When ZrMo$_2$O$_8$ (zirconium molybdate) in No. 15 is calculated with DFT-PBEsol (remark: without LO-TO splitting), the highest phonon wavenumber at q = 0 (without LO–TO splitting) is 1004 cm⁻¹.
When delta1-molybdenum mononitride is calculated with PET-OMAD-S (machine-learned potential), the cell volume per atom is 9.9 Å3/atom. When MoN (P63mc) is measured, the volume is 10.01 Å³/atom (diffraction).
When ZnCN$_2$ (zinc cyanamide) in No. 166 is calculated with DFT-HSE06, the calculated lowest direct bandgap is 4.750 eV.
We ran DFT-PBEsol on O$_6$TaYZr in No. 102 (remark: without LO-TO splitting) and found that its highest phonon wavenumber at q = 0 (without LO–TO splitting) is 808 cm⁻¹.
When C$_2$HfN$_2$Ta$_3$ in No. 156 is calculated with SCAN, the calculated electronic band gap is 0.00 eV.
We ran r2SCAN+rVV10 on MgAl2SnO6 in P-3m1 and found that its directionally averaged hole effective mass (harmonic mean) is 1.316 m₀.
When CdO$_6$SeTi in No. 149 (lattice parameters set to CdTiTeO$_6$ values) is calculated with B3LYP, the calculated electronic band gap is 2.92 eV.
When GeNi$_2$Sc$_2$ in No. 71 ((010) biaxial strain, ε = +3%) is calculated with DFT (LDA), the DOS near E$_F$ (about ±0.2 eV) is 0.686 states/eV per atom, the strain-induced change in total energy is 18.83 meV atom⁻¹ and the average in-plane stress (tensile positive) is 6.633 GPa.
We ran DFT-HSE06 on Ge$_4$O$_9$Sr in No. 5 and found that its cell volume per atom is 12.6 Å3/atom. When Ge4O9Sr (P321) is measured, the volume is 12.60 Å³/atom (293 K, diffraction).
We ran DFT (LDA) on Sr2CaPbTe4 in P2/m (+1% uniaxial strain along [001]) and found that its calculated lowest direct bandgap is 1.994 eV.
When Pt in Fm-3m (+1% biaxial strain in the (110) plane) is calculated with DFT-PBEsol, the cell volume per atom is 15.2 Å3/atom. In the lab, unstrained Pt (Fm-3m) shows a volume of 15.08 Å³/atom (diffraction).
When B$_8$ScV$_3$ in No. 191 is calculated with DFT-PBEsol, the bulk modulus is 270 GPa.
We ran DFT (LDA) on Ge2InSbSe5 in R3m and found that its frequency of the lowest Γ-point optical mode (negative values denote imaginary frequencies) is 27.32 cm⁻¹.
We ran PET-OMat-S (machine-learned potential) on Ge$_3$P$_4$ in No. 215 and found that its heat of formation is 0.03 eV per atom.
When Al$_3$GaP$_3$Sb in No. 8 (P = 1 GPa) is calculated with DFT-r2SCAN, the cell volume per atom is 22.2 Å3/atom.
When Ga$_2$SSe in No. 160 (+1% uniaxial deformation along [1$\bar{1}$00]) is calculated with r2SCAN+D3(BJ), the frequency of the lowest Γ-point optical mode (negative values denote imaginary frequencies) is 20.02 cm⁻¹.
We ran DFT-r2SCAN on MoO$_8$V$_2$ in No. 35 (-2% uniaxial deformation along [001]) and found that its lattice constant a is 3.651 angstrom, its lattice parameter b is 19.19 angstrom, its unit-cell parameter c is 4.062 angstrom, its volumetric mass density is 3.803 g/cm3, its average nearest-neighbor distance ⟨d$_{NN}$⟩ is 1.721 angstrom and its minimum first-shell coordination distance d$_{min}$ of V is 1.583 angstrom. In the lab, MoO8V2 (Cmm2) shows a = 3.62, b = 19.4, c = 4.13 Å (diffraction, on the paper's own axes).
When AlRu$_2$Si$_2$ in No. 164 is calculated with DFT-PBEsol (remark: without LO-TO splitting), the highest phonon wavenumber at q = 0 (without LO–TO splitting) is 387 cm⁻¹.
We ran SG4 on CsKBr2 in R-3m (at 3 GPa) and found that its cell volume per atom is 35.4 Å3/atom.
When MgPb3S2Se2 in R-3m is calculated with DFT-HSE06, the calculated electronic band gap is 0.64 eV.
We ran DFT-HSE06 on PtV in No. 123 (-1% uniaxial deformation along [001]) and found that its frequency of the lowest Γ-point optical mode (negative values denote imaginary frequencies) is 180.1 cm⁻¹.
When AlIrLiTa in No. 216 ((001) biaxial strain, ε = +4.5%) is calculated with DFT-r2SCAN, the cell volume per atom is 15.1 Å3/atom.
We ran r2SCAN+rVV10 on NO$_3$Sr$_2$Ta in No. 63 ((010) biaxial strain, ε = -1.2%) and found that its cell volume per atom is 14.4 Å3/atom.
When spinel CdIn2O4 in Fd-3m (+2% biaxial strain in the (110) plane, other dimensions held) is calculated with DFT-PBEsol, the calculated lowest direct bandgap is 0.859 eV.
We ran SevenNet-l3i5 (machine-learned potential) on Gd2AsO2 in I4/mmm and found that its stiffness matrix element C44 is 9.82 GPa, its Poisson's ratio from the Hill-averaged bulk and shear moduli is 0.330, its polycrystalline longitudinal sound velocity is 3.656 km s⁻¹, its speed of sound (shear waves, polycrystal) is 1.842 km s⁻¹ and its θ$_D$ from the mean sound velocity is 230.5 K.
When PRbSe$_3$ in No. 71 is calculated with DFT-HSE06, the calculated electronic band gap is 1.57 eV.
When AlInS$_6$Y$_2$ in No. 146 is calculated with DFT-r2SCAN, the total (electronic + ionic) dielectric constant is 18.0.
When Al$_2$Nb$_5$V in No. 139 is calculated with DFT-HSE06, the calculated electronic band gap is 0.00 eV.
When As$_2$Ge$_2$O in No. 36 is calculated with DFT (LDA), the directionally averaged hole effective mass (harmonic mean) is 0.368 m₀, the G$_H$ is 23.15 GPa, the Young's modulus E in the Hill approximation is 56.36 GPa, the Poisson's ratio from the Hill-averaged bulk and shear moduli is 0.217 and the polycrystalline longitudinal sound velocity is 3.515 km s⁻¹.
When InLiO$_6$Si$_2$ in No. 21 is calculated with DFT-PBEsol, the total (electronic + ionic) dielectric constant is 5.6.
When AlAu$_2$Mg in No. 123 is calculated with DFT-HSE06 (remark: without LO-TO splitting), the highest phonon wavenumber at q = 0 (without LO–TO splitting) is 270 cm⁻¹.
When GaAl3SbAs3 in R3m (-1.2% uniaxial strain along [1-100]) is calculated with SCAN+rVV10, the cell volume per atom is 23.9 Å3/atom.